Crystal	Symmetry	Case	experiment	Functional	Remark	Result
Ca2TeF2	P-3m1	-	-	LDA	-	elastic constant C33 131.4 GPa; elastic constant C44 41.73 GPa; ν (Hill average) 0.268; longitudinal wave velocity of the polycrystalline aggregate 4.980 km/s; shear sound speed (polycrystalline) 2.805 km/s; Debye temperature from elastic wave velocities 346.5 K
D019 WCo₃	#194	+2.4% equibiaxial strain in (0001), other strain components zero	-	HSE06	-	calculated bandgap energy 0.00 eV
ZnC₂N₂S₂	#15	-	-	PET-OMAD-S (machine-learned potential)	-	atomic volume 17.4 A^3/atom
C₈H₃₂N₄O₁₆P₄	#82	at a pressure of 4 GPa	-	r²SCAN	-	electron effective mass m* 1.18 m_0
intermetallic Ni₄AgCu	#38	-	-	HSE06	doubtful	atomic volume 13.1 A^3/atom
Na₂O (sodium oxide)	#62	-	Na2O (Fm-3m): formation enthalpy = -419.98 kJ/mol (298 K)	AM05	doubtful: it includes the strain energy of another functional's geometry	formation enthalpy -1.17 eV/atom
ordered Sr₀.₂₅Ca₀.₇₅Mg	#123	-	-	PBEsol+U	-	atomic volume 31.5 A^3/atom
In₂Ga₂BAs₅	#160	-	-	LDA	-	density of states within about 0.2 eV of the Fermi energy 0.035 states/eV per atom
ordered Ge₂ZnO₂Br₁.₅Cl₀.₅	#1	at a pressure of 2 GPa	-	r2SCAN+rVV10	-	atomic volume 17.4 A^3/atom
ordered GeS₀.₂₅Se₀.₂₅Te₀.₅	#12	-	-	r²SCAN	-	calculated density 5.773 g cm⁻³; average nearest-neighbour interatomic distance 2.813 Å; lattice parameter a 13.40 Å; b-axis lattice constant 4.066 Å; unit-cell parameter c 7.043 Å; angle between the a and c axes of the conventional cell 100.1 °
RbCrSe₂ (rubidium chromium selenide)	#166	-	-	PET-OMat-S (machine-learned potential)	-	formation enthalpy -0.79 eV/atom
intermetallic Ca₃Ni₈In	#160	at a pressure of 20 GPa	-	r²SCAN	-	lattice parameter a 4.764 Å; unit-cell parameter c 23.46 Å; calculated density 7.611 g cm⁻³; average nearest-neighbour interatomic distance 2.500 Å; shortest bond length from Ni to its first coordination sphere 2.349 Å; largest Ni–ligand distance in the first coordination shell 2.416 Å
ZrNbSiGe	#47	(100)-plane biaxial strain: +1%	-	optB88-vdW	-	density of states within about 0.2 eV of the Fermi energy 0.581 states/eV per atom; Fermi-surface average of v_F 5.230 10⁵ m/s
ordered Hg₀.₅Mg₀.₅Te	#156	-	-	PET-OMat-S (machine-learned potential)	-	K_0 34 GPa
intermetallic Co₅Al	#189	(0001)-plane biaxial strain: +1%	-	r²SCAN	-	total magnetic moment per atom 1.38 μB per atom
Se	C2/c	-0.5% biaxial strain in the (001) plane	unstrained Se (P3221): smallest direct gap = 1.95 eV (at an unstated temperature)	HSE06+D3(BJ)	-	calculated minimum vertical band gap 1.820 eV
Mg2Sc6O	Fm-3m	-3.6% biaxial strain in the (001) plane	-	MACE-MPA-0 (machine-learned potential)	-	elastic strain energy 13.14 meV per atom; half-trace of the in-plane stress tensor (compression negative) -3.095 GPa
Pb₃SnS₄ (lead tin sulfide)	#65	-	-	GGA-PBEsol	-	VRH shear modulus G 32.45 GPa; Hill-averaged Young's modulus 82.51 GPa; ν (Hill average) 0.271; longitudinal wave velocity of the polycrystalline aggregate 3.801 km/s; shear sound speed (polycrystalline) 2.129 km/s; Debye temperature from elastic wave velocities 240.7 K
In4P2NSb	Pmm2	-	-	r²SCAN	-	formation enthalpy -0.15 eV/atom
Co₂P (cobalt phosphide)	#225	-	Co2P (Pnma): formation enthalpy = -45 kcal/mol, or -0.65 eV/atom (298 K)	r²SCAN	-	formation enthalpy -0.48 eV/atom
intermetallic PdAu₃Sn₆	#156	(0001)-plane biaxial strain: -0.8%	-	TASK	doubtful: the average over energy may be far from the value at the Fermi level itself, and can even change the other way	density of states within about 0.2 eV of the Fermi energy 0.368 states/eV per atom
ordered Hf₀.₅Ti₀.₅CoB₃	#12	-	-	r²SCAN	-	atomic volume 8.6 A^3/atom
C20H8O2	P21/c	-	-	r2SCAN+D3(BJ)-ATM	doubtful	direction-averaged hole mass m_h (harmonic mean) 2.786 m_0
intermetallic Hf₃Cr₂In₃	#71	-	-	r²SCAN	not the ground state	calculated density 10.33 g cm⁻³; average nearest-neighbour interatomic distance 2.898 Å; lattice parameter a 4.241 Å; b-axis lattice constant 4.368 Å; unit-cell parameter c 17.07 Å; average of the 12 shortest interatomic distances from the Cr site 2.943 Å
HfAgSiAs	P4/nmm	-	-	HSE06	-	density of states within about 0.2 eV of the Fermi energy 0.150 states/eV per atom
PbGe₈C	#160	-	-	GGA-PBEsol	-	atomic volume 22.1 A^3/atom
Ba2LaBiO6	C2/m	-	-	r²SCAN	-	lattice parameter a 10.72 Å; b-axis lattice constant 6.204 Å; unit-cell parameter c 6.271 Å; calculated density 6.996 g cm⁻³; average nearest-neighbour interatomic distance 2.259 Å; angle between the a and c axes of the conventional cell 125.1 °
FePdP (iron palladium phosphide)	#129	-	-	r2SCAN+SOC	-	total magnetic moment per atom 0.31 μB per atom
FrCrS₂ (francium chromium sulfide)	#166	magnetic configuration: parallel	-	BLYP+U	-	calculated bandgap energy 0.98 eV
W₂Mo₂CrC₅ (tungsten molybdenum chromium carbide)	#38	(001)-plane biaxial strain: -3%	-	GGA-PBEsol	-	calculated bandgap energy 0.00 eV
Mg2FeH6	Fm-3m	+6.75% shear strain between [110] and [001]	unstrained Mg2FeH6 (Fm-3m): highest zone-centre phonon = 1873 cm⁻¹ (Raman and inelastic neutron scattering)	BLYP	without LO-TO splitting	maximum zone-center phonon frequency (no LO-TO splitting) 1910 cm-1
C₅H₅ClIP	#11	-	-	HSE06+D3(BJ)	doubtful: it includes the strain energy of another functional's geometry	formation enthalpy 0.01 eV/atom